{"formula": "monoclinic MgAl2S2Se2", "sg": "No. 5", "xc": "PET-OMat-S (machine-learned potential)", "remark": "without LO-TO splitting", "top optical phonon [cm⁻¹]": 420}
{"formula": "cubic Sr7CaZr8O24", "sg": "No. 221", "xc": "PBE", "remark": "doubtful", "hole mass (harmonic mean over directions) [m_e]": 1.291}
{"formula": "hexagonal Mg14AgSb", "sg": "No. 187", "xc": "SevenNet-l3i5 (machine-learned potential)", "bulk modulus [GPa]": 41}
{"formula": "zinc blende indium monoarsenide", "case": "-3% (001) biaxial strain, out-of-plane dimension fixed", "xc": "GFN1-xTB (tight binding)", "energy relative to the unstrained cell [meV/atom]": 18.95, "mean in-plane stress, positive in tension [GPa]": -3.875}
{"formula": "orthorhombic In2AlAs2Sb", "sg": "No. 44", "case": "-2% [001] uniaxial strain", "xc": "PBEsol", "volume [Å³ per atom]": 28.3}
{"formula": "cubic strontium titanium trioxide", "sg": "No. 221", "case": "at a pressure of 4 GPa", "xc": "GW (G₀W₀@PBE)", "calculated smallest direct gap [eV]": 3.642, "experiment": "SrTiO3 (cubic perovskite, Pm-3m) at ambient pressure: smallest direct gap 3.77 eV (single crystal, 300 K, spectroscopic ellipsometry)"}
{"formula": "ScSbSe3", "case": "2D slab", "xc": "PBE", "hole mass (harmonic mean over directions) [m_e]": 0.385}
{"formula": "rock-salt ScBi", "sg": "Fm-3m", "xc": "r2SCAN", "volume [Å³ per atom]": 27.2}
{"formula": "titanium(IV) oxide-II", "sg": "No. 60", "case": "+1.6% uniaxial deformation along [001], cell otherwise fixed", "xc": "GFN1-xTB (tight binding)", "remark": "without LO-TO splitting", "top optical phonon [cm⁻¹]": 694, "experiment": "unstrained TiO2 (rutile, P42/mnm): highest zone-centre phonon 826 cm⁻¹ (Raman-active B2g mode)"}
{"formula": "orthorhombic Li2AgSb", "sg": "No. 63", "case": "(001) plane strained biaxially by +1.6%", "xc": "LDA", "volume [Å³ per atom]": 19.4, "experiment": "unstrained Li2AgSb (F-43m): volume 17.83 Å³/atom (diffraction)"}
{"formula": "Y3Sc2AlN6", "sg": "P2/m", "xc": "LAK", "calculated smallest direct gap [eV]": 0.855}
{"formula": "rhombohedral Sc3AlN4", "sg": "No. 166", "xc": "PBE", "calculated band gap [eV]": 0.26}
{"formula": "monoclinic Co2NiSi6", "sg": "No. 12", "case": "Immm ordered phase", "xc": "PBE", "density of states within about 0.4 eV of the Fermi level [states/eV per atom]": 0.232}
{"formula": "tetragonal Cd6ZnS7", "sg": "No. 119", "case": "(110) plane strained biaxially by -1%", "xc": "Stillinger-Weber (force field)", "volume [Å³ per atom]": 23.7}
{"formula": "rhombohedral CdZnHf2O6", "sg": "No. 146", "xc": "PBEsol", "elastic constant C33 [GPa]": 191.7, "elastic constant C44 [GPa]": 28.54, "Poisson's ratio (Hill average)": 0.370, "longitudinal speed of sound in a polycrystal [km/s]": 5.039, "transverse speed of sound in a polycrystal [km/s]": 2.291, "elastic Debye temperature [K]": 334.6}
{"formula": "cubic Pb2SnZrO6", "sg": "No. 225", "xc": "mBJ", "hole mass (harmonic mean over directions) [m_e]": 0.660}
{"formula": "tetragonal YInGeMoS8", "sg": "No. 119", "xc": "PBEsol", "lattice constant a [Å]": 8.651, "lattice constant c [Å]": 7.644, "density [g/cm³]": 3.650, "mean distance to the nearest neighbour [Å]": 2.292}
{"formula": "tetragonal CaAgCoAs2", "sg": "No. 119", "case": "(110) plane strained biaxially by -0.75%", "xc": "PBEsol", "remark": "not the ground state", "volume [Å³ per atom]": 18.0}
{"formula": "tetragonal BaSrHf2O6", "sg": "No. 123", "case": "+3% (110) biaxial strain, out-of-plane dimension fixed", "xc": "PBEsol", "energy relative to the unstrained cell [meV/atom]": 29.37, "mean in-plane stress, positive in tension [GPa]": 10.71}
{"formula": "monoclinic InGaAlN3", "sg": "No. 4", "xc": "PET-OMat-S+D3(BJ) (machine-learned potential)", "volume [Å³ per atom]": 12.3}
{"formula": "tetragonal BaCuTeF", "sg": "No. 129", "xc": "HSE06", "calculated smallest direct gap [eV]": 1.893, "experiment": "band gap 2.3 eV (298 K, bulk sample)"}
{"formula": "hafnium(IV) selenide", "case": "2D slab, at the lattice parameters of NbSe2", "xc": "WC", "density of states within about 0.2 eV of the Fermi level [states/eV per atom]": 0.245}
{"formula": "orthorhombic Zn2C", "sg": "No. 58", "case": "at the lattice parameters of Cu2C", "xc": "r2SCAN", "density of states within about 0.2 eV of the Fermi level [states/eV per atom]": 0.072}
{"formula": "rhombohedral diiron trisulfide", "sg": "No. 167", "case": "(0001) plane strained biaxially by +0.8%", "xc": "PBE", "remark": "doubtful", "density of states within about 0.2 eV of the Fermi level [states/eV per atom]": 0.376}